compound, space group, case, functional, remark, volume [Å³ per atom], experimental value
LaYAl2O6, Imm2, -, PBEsol, -, 10.5, -
Ba2OS, R-3m, +1% biaxial strain in the (0001) plane, PBEsol, -, 25.9, -
Co2B, I4/mcm, -, PBE, doubtful, 8.8, volume = 8.85 Å³/atom (diffraction)
AlBNAs, P-6m2, -, PET-MAD-S 1.6+D3(BJ) (machine-learned potential), -, 15.7, -
ordered Cd0.2Zn0.8S, R3m, -, PBEsol, -, 20.2, -
h-BN-type MgO, -, uniaxial strain ∥ [0001]: +0.75%, rigid-ion Morse (force field), -, 11.3, "unstrained MgO (Fm-3m): volume = 9.34 Å³/atom (296 K, diffraction)"
CsCl-type FeTi, -, "biaxial ε∥ = +1.2%, (001) plane", PBE, -, 13.2, unstrained FeTi (Pm-3m): volume = 13.18 Å³/atom (diffraction)
NiO, Fm-3m, +0.8% biaxial strain in the (110) plane, rigid-ion Morse (force field), not the ground state, 9.3, unstrained NiO (Fm-3m): volume = 9.11 Å³/atom (diffraction)
Al3NPAs, P3m1, -1% biaxial strain in the (0001) plane, MACE-MPA-0 (machine-learned potential), -, 17.5, -
MnS, P63mc, at 2 GPa, PBEsol, doubtful, 12.6, MnS (F-43m) at ambient pressure: volume = 21.95 Å³/atom (diffraction)
Al10TiW, P312, uniaxial strain ∥ [0001]: -2%, PBEsol, -, 15.4, -
W4Ta2HfN7, C2/m, -, SevenNet-0 (machine-learned potential), -, 10.7, -
NbZrBaNaO6, F-43m, -, SevenNet-l3i5 (machine-learned potential), -, 14.2, -
TiHfSr2O6, Amm2, uniaxial strain ∥ [100]: -2.4%, r2SCAN, -, 12.9, -
AuLaCaSi3, Amm2, "biaxial ε∥ = -0.75%, (001) plane", LDA, -, 20.7, -
Ti5HfN6, C2/m, -, GFN1-xTB (tight binding), -, 9.3, -